Experiment gives GaCl3 (C2/m) a formation enthalpy of -525 kJ/mol (298 K, thermochemical tables). r2SCANh gives GaCl3 [C2/m] a ΔEf of -1.3 eV/atom.